Simulation summary

Task: estimate the SCAN result for Al3GaN4 in Pm-3m.
Answer: average volume per atom 8 Å^3/atom

Experiment gives WCl6 (R-3) a volume of 25.50 Å³/atom (diffraction).
Task: estimate the HSE06+D3 result for α-tungsten hexachloride.
Answer: average volume per atom 28 Å^3/atom

Q: What does r²SCAN give for Lu₂ScAlO₆ in C2/m (ε_[010] = -1.5%, uniaxial)?
A: The average volume per atom is 11 Å^3/atom.

Task: estimate the HSE result for PtCu₅ in Cmmm (pressure: 5 GPa).
Answer: average volume per atom 12 Å^3/atom

Q: What does r²SCAN give for CaAgCl₆ in R3̄m?
A: The average volume per atom is 28 Å^3/atom.

Q: What does PET-OMat-S (machine-learned potential) give for Mg3ZnSeS2Te in C2?
A: The average volume per atom is 26 Å^3/atom.

Task: estimate the Stillinger-Weber (force field) result for Zn4SeSTe2 in C2.
Answer: average volume per atom 25 Å^3/atom

Task: estimate the GGA-PBEsol result for Mn₂Fe₃Co₅ in P4/mmm (pressure: 12 GPa).
Answer: average volume per atom 10 Å^3/atom

Task: estimate the r2SCAN+rVV10 result for MnNbZn6 in P4/mmm.
Answer: average volume per atom 14 Å^3/atom

Task: estimate the MACE-MPA-0+D3(BJ) (machine-learned potential) result for C₂H₈Cl₂N₄Se₂Zn in P1̄.
Answer: average volume per atom 14 Å^3/atom

Task: estimate the GGA-PBEsol result for Pb₃Zn₂STe₄ in R3m.
Answer: average volume per atom 28 Å^3/atom

Q: What does r²SCAN give for Fr₉Bi₂Sb in Immm?
A: The average volume per atom is 54 Å^3/atom.